Computed values

Within MACE-MPA-0+D3(BJ) (machine-learned potential), Ag2CO3 (space group P6_3/mmc) is found to have a formation enthalpy of -0.79 eV per atom. As measured, Ag2CO3 (P21/m) has a formation enthalpy of -505.8 kJ/mol, or -0.8737 eV/atom (powder, 298 K, standard thermochemical value).
Within LDA, a two-dimensional crystal of Cl3Sc (space group R-3) (number of layers: 2) is found to have a calculated electronic band gap of 3.67 eV.